Computed values

| formula | space group | case | functional | remark | result | observed |
|---|---|---|---|---|---|---|
| AgTaO$_3$ | #12 | +0.8% biaxial strain in the (010) plane | rev-vdW-DF2 | - | computed electronic band gap 1.8 eV | - |
| Pb$_2$HfZrO$_6$ | #1 | at 6 GPa | r2SCAN | - | lowest zone-center optical phonon frequency (negative if imaginary) 32.38 cm^-1 | - |
| Nb$_2$TaRh | #123 | - | PBEsol | - | second-order elastic constant C$_{13}$ 164.3 GPa; second-order elastic constant C$_{33}$ 312.2 GPa; second-order elastic constant C$_{44}$ 70.17 GPa; intraband plasma frequency ω$_p$ (isotropic average) 5.317 eV; basal-plane Drude plasma energy ħω_p 5.558 eV; Drude plasma frequency for light polarized along c 4.801 eV | - |
| TaPd$_5$ | #65 | - | PBEsol | - | cell volume per atom 15 Å^3/atom | - |
| α-quartz SiO2 | P3221 | +0.5% uniaxial strain along [0001] | GLLB-SC | - | computed E$_g$^dir 10.19 eV | unstrained SiO2 (P42/mnm): optical gap = 8.75 eV (single crystal, 290 K, optical absorption threshold) |
| AuNiAgIn | F222 | - | MS-PBEl | - | computed electronic band gap 0.0 eV | - |
| Ag$_{10}$PtAu | #69 | - | PBEsol | - | computed electronic band gap 0.0 eV | - |
| Bi$_2$SiO$_5$ | #36 | -2% uniaxial strain along [100] | r2SCAN | - | a-axis length 14.93 Å; b lattice parameter 5.536 Å; c 5.350 Å; density ρ 7.901 g/cc; mean nearest-neighbour (NN) spacing 1.892 Å; minimum distance from Si to its nearest neighbors 1.606 Å | Bi2SiO5 (Cmc21): a = 15.19, c = 5.314 Å (on the paper's own axes) |
| LaSbO$_4$ | #15 | - | r2SCAN | - | average distance from the Sb site to its 6 nearest neighbors 2.025 Å | - |
| ferroelectric orthorhombic ZrO$_2$ | - | - | r2SCAN | - | lowest zone-center optical phonon frequency (negative if imaginary) 121.2 cm^-1; one-third of the trace of the high-frequency dielectric tensor 5.038; mean long-wavelength refractive index 2.245 | ZrO2 (phase not stated): electronic permittivity = 4.8 (from refractive index squared), refractive index = 2.2 (average index) |
| In$_4$BSb$_5$ | #44 | - | r2SCAN | - | ΔE$_f$ 0.0 eV/atom | - |
| CaZn$_2$PCl$_3$ | #6 | - | r2SCAN | without LO-TO splitting | highest optical phonon frequency at Γ 374 cm^-1 | - |
| B$_7$N$_4$As$_3$ | #119 | - | GFN1-xTB (tight binding) | - | lowest zone-center optical phonon frequency (negative if imaginary) 120.7 cm^-1 | - |
| L1₂-ordered Pd$_3$Ag | - | -2.25% biaxial strain in the (001) plane, other dimensions held | r2SCAN | doubtful | mean Fermi speed 3.259 10⁵ m/s | - |
| Ti$_5$VNiPd | #25 | +4.5% biaxial strain in the (100) plane | r2SCAN | without LO-TO splitting | highest optical phonon frequency at Γ 322 cm^-1 | - |
| LaInAlSn | #47 | - | PBEsol | - | cell volume per atom 25 Å^3/atom | - |
| Mg2SiO4 | Fd-3m | -1.5% uniaxial strain along [111] | r2SCAN | - | a-axis length 8.029 Å; density ρ 3.611 g/cc; mean nearest-neighbour (NN) spacing 1.771 Å; minimum distance from Si to its nearest neighbors 1.659 Å; first-shell Si bond distance (max.) 1.663 Å; average transverse strain 0.325 % | unstrained Mg2SiO4 (Fd-3m): a = 8.065 Å (powder X-ray diffraction); unstrained Mg2SiO4 (ringwoodite (γ), Fd-3m): density = 3.559 g/cm³ (single crystal) |
| Mn$_2$CoAl | #216 | +0.5% uniaxial strain along [001] | mBJ | - | net magnetic moment μ 2.0 Bohr magnetons per atom | unstrained Mn2CoAl (F-43m): saturation moment per atom = 0.515 μB (polycrystal, 5 K, SQUID VSM magnetisation) |
| Sn3Si2 | R3m | - | GFN1-xTB (tight binding) | - | bulk modulus B$_0$ 64 GPa | - |
| Ag$_3$AuSe$_2$ | #155 | - | r2SCAN | - | lowest zone-center optical phonon frequency (negative if imaginary) 51.77 cm^-1 | - |
| BaZnInSn | #160 | - | PBEsol | - | cell volume per atom 29 Å^3/atom | - |
| MgTe | R3m | at 0.5 GPa | LDA | - | cell volume per atom 32 Å^3/atom | MgTe (P63mc) at ambient pressure: volume = 33.00 Å³/atom (diffraction) |
| Be$_4$SO$_3$ | #38 | +2% biaxial strain in the (001) plane | SevenNet-0 (machine-learned potential) | - | cell volume per atom 9 Å^3/atom | - |
| CrAg$_3$S$_4$ | #215 | on the lattice of CrAg3Se4 | MS2 | - | near-Fermi-level density of states (DOS, window half-width ≈ 0.2 eV) 0.675 states/eV per atom; spin polarization ratio near the Fermi energy 29.61 %; maximum local spin moment 1.813 μ_B | - |
| ZrSnPtS4Se2 | Cm | - | r2SCAN+rVV10 | - | highest Γ-point phonon frequency of the simulation cell 366.1 cm^-1 | - |
| Zr3C2N | P-3m1 | - | r2SCAN+SOC | - | ΔE$_f$ -1.4 eV/atom | - |
| CaMg$_3$Se$_4$ | #8 | - | HSE06 | - | computed E$_g$^dir 3.484 eV | - |
| MnNi$_2$Al$_3$ | #123 | - | r2SCAN | doubtful | ΔE$_f$ -0.6 eV/atom | - |
| RbLiGeF$_6$ | #149 | - | PBEsol | - | computed E$_g$^dir 6.293 eV | - |
| Ti$_3$InB | #221 | - | HSE06 | - | ΔE$_f$ -0.5 eV/atom | - |
| Mo$_2$IrSi$_3$ | #123 | - | PBEsol | - | bulk modulus B$_0$ 244 GPa | - |
| Ru$_7$Ir | #35 | - | HSE06 | - | near-Fermi-level density of states (DOS, window half-width ≈ 0.2 eV) 0.656 states/eV per atom | - |